Sn$_3$S$_4$Se$_2$ (space group C2/m), -3% axial strain in the [010] direction by PET-MAD-S 1.6+D3(BJ) (machine-learned potential) (remark: without LO-TO splitting) → highest phonon wavenumber at q = 0 (without LO–TO splitting) 340 1/cm
Ga3Al4Sb7 (space group I-4m2) by PBEsol (remark: without LO-TO splitting) → highest phonon wavenumber at q = 0 (without LO–TO splitting) 334 1/cm
Ti$_2$CSi MAX phase, +1.5% biaxial strain parallel to (0001) by HSE06 (remark: without LO-TO splitting) → highest phonon wavenumber at q = 0 (without LO–TO splitting) 637 1/cm
In$_5$As$_4$Sb (space group R3m), at 1 gigapascals by PBEsol (remark: without LO-TO splitting) → highest phonon wavenumber at q = 0 (without LO–TO splitting) 221 1/cm
CdHg$_2$Zn$_2$Se$_5$ (space group Imm2) by Stillinger-Weber (force field) (remark: without LO-TO splitting) → highest phonon wavenumber at q = 0 (without LO–TO splitting) 319 1/cm
GdTi$_2$Mn$_3$ (space group P4/mmm) by PBEsol (remark: not the ground state; without LO-TO splitting) → highest phonon wavenumber at q = 0 (without LO–TO splitting) 244 1/cm
RhAl$_2$In (space group I-4m2) by PBEsol (remark: without LO-TO splitting) → highest phonon wavenumber at q = 0 (without LO–TO splitting) 304 1/cm
Ti$_2$NbCuAl$_4$ (space group Pmmm) by PBEsol (remark: without LO-TO splitting) → highest phonon wavenumber at q = 0 (without LO–TO splitting) 356 1/cm
La$_2$CaSnO$_6$ (space group R-3) by r²SCAN (remark: without LO-TO splitting) → highest phonon wavenumber at q = 0 (without LO–TO splitting) 648 1/cm
RhSn$_2$ (space group Fm-3m), -2% biaxial strain parallel to (001) by HSE06 (remark: without LO-TO splitting) → highest phonon wavenumber at q = 0 (without LO–TO splitting) 175 1/cm
AgRhS$_2$ (space group P-3m1) by SG4 (remark: without LO-TO splitting) → highest phonon wavenumber at q = 0 (without LO–TO splitting) 302 1/cm
ScIr$_2$Ga$_2$ (space group I4/mmm), in the unit cell of LaIr$_2$Ga$_2$ by r²SCAN (remark: without LO-TO splitting) → highest phonon wavenumber at q = 0 (without LO–TO splitting) 231 1/cm
LaVO$_4$ (space group I4$_1$/a) by PBEsol (remark: without LO-TO splitting) → highest phonon wavenumber at q = 0 (without LO–TO splitting) 835 1/cm [observed: LaVO4 (P21/c): highest zone-centre phonon = 882 cm⁻¹ (single crystal, polarized Raman)]
PbMgC$_2$O$_6$ (space group R-3), in the unit cell of BaMgC$_2$O$_6$ by PBEsol (remark: without LO-TO splitting) → highest phonon wavenumber at q = 0 (without LO–TO splitting) 1398 1/cm
Au2GeO3 (space group Cc) by MACE-MPA-0+D3(BJ) (machine-learned potential) (remark: without LO-TO splitting) → highest phonon wavenumber at q = 0 (without LO–TO splitting) 755 1/cm
MgZr$_4$InC$_2$ (space group P-6m2) by HSE06 (remark: without LO-TO splitting) → highest phonon wavenumber at q = 0 (without LO–TO splitting) 580 1/cm
Ca$_3$SnTe$_4$ (space group I-42m) by PET-OMAD-S (machine-learned potential) (remark: without LO-TO splitting) → highest phonon wavenumber at q = 0 (without LO–TO splitting) 187 1/cm
LaTiPt2Ga (space group I-4m2) by HSE06 (remark: without LO-TO splitting) → highest phonon wavenumber at q = 0 (without LO–TO splitting) 243 1/cm
AlGaTe$_3$ (space group Cc), +2% biaxial strain parallel to (100) by PET-OMat-S (machine-learned potential) (remark: without LO-TO splitting) → highest phonon wavenumber at q = 0 (without LO–TO splitting) 320 1/cm
TiSeTe (space group F-43m) by PBEsol (remark: without LO-TO splitting) → highest phonon wavenumber at q = 0 (without LO–TO splitting) 276 1/cm
Hf$_2$TeSe$_4$S$_2$ (space group C2) by r²SCAN+rVV10 (remark: without LO-TO splitting) → highest phonon wavenumber at q = 0 (without LO–TO splitting) 290 1/cm
LiSi$_2$P$_3$ (space group Imm2) by HISS (remark: without LO-TO splitting) → highest phonon wavenumber at q = 0 (without LO–TO splitting) 554 1/cm
SrCO3 (space group R3m), +2% uniaxial strain along [1-100], other dimensions held by HSE12s (remark: without LO-TO splitting) → highest phonon wavenumber at q = 0 (without LO–TO splitting) 1522 1/cm [observed: unstrained SrCO3 (Pnma): highest zone-centre phonon = 1546 cm⁻¹ (298 K, Raman spectroscopy)]
half-Heusler MgPtSb, +0.5% biaxial strain parallel to (110) by PET-OMat-S (machine-learned potential) (remark: without LO-TO splitting) → highest phonon wavenumber at q = 0 (without LO–TO splitting) 226 1/cm